As, 2D slab by LDA (remark: without LO-TO splitting) → top optical phonon 321 cm⁻¹
HfSiO4 (P2) by LDA (remark: doubtful: it includes the strain energy of another functional's geometry) → energy of formation -3.21 eV per atom [experimental value: HfSiO4 (I41/amd): formation enthalpy = -2050 kJ/mol (powder, 298 K, drop solution calorimetry)]
Ca3Al2N4 (C2/c), +2% uniaxial strain along [001] by PET-OMat-S (machine-learned potential) → energy relative to the unstrained cell 2.307 meV/atom, uniaxial stress, positive in tension 2.682 GPa
Ga4Sb3Bi (Cc, monoclinic) by PET-OMat-S+D3(BJ) (machine-learned potential) → energy of formation -0.03 eV per atom
SrBa2F6 (P-3m1), +1.12% shear strain between [0001] and [11-20] by rev-vdW-DF2 (remark: doubtful: it includes the strain energy of another functional's geometry) → energy relative to the unstrained cell 0.198 meV/atom
Ga2In2SSe3, 2D slab by PBE+D3(BJ) (remark: doubtful) → ionization potential 6.11 eV
NbTi3O8 (P2/m, monoclinic), biaxial ε_∥ = -3%, (100) plane by PBE (remark: doubtful) → longest distance from O to its first shell of neighbours 2.029 Å
Mg3ZnO4 (P-6m2) by r2SCAN → lattice constant a 3.477 Å, lattice constant c 8.441 Å, density 3.802 g/cm³, mean distance to the nearest neighbour 2.007 Å
InSr2SbO6 (P4/mmm, tetragonal), in the Ba2InSbO6 lattice by r2SCAN → bulk modulus 114 GPa
VSi2 (I4/mmm, tetragonal), in the WSi2 lattice by r2SCAN → density of states within about 0.2 eV of the Fermi level 0.416 states/eV per atom, mean Fermi velocity 5.157 10⁵ m/s
Cd7HgS6Te2 (P3m1, trigonal) by SevenNet-0 (machine-learned potential) → energy of formation -0.51 eV per atom
HfTiSi2C4 (P3m1), +1.5% biaxial strain in the (0001) plane by vdW-DF-cx → energy relative to the unstrained cell 6.061 meV/atom, mean in-plane stress, positive in tension 5.204 GPa
GaSc2N3 (Pm, monoclinic) by PBE (remark: doubtful: it includes the strain energy of another functional's geometry) → energy of formation -1.18 eV per atom
SnGe2SiO8 (C2/m, monoclinic), biaxial ε_∥ = +1.5%, (001) plane by PBE0@PBE → calculated smallest direct gap 4.601 eV
AuLiO (Fddd, orthorhombic) by optB88-vdW (remark: doubtful: it relaxed to a cell whose proportions differ from the given one's by over 8%) → hole mass (harmonic mean over directions) 0.316 m_e
InPt5As (P4/mmm, tetragonal) by PET-OMat-S (machine-learned potential) → lowest optical phonon at the zone centre (negative if imaginary) 60.90 cm⁻¹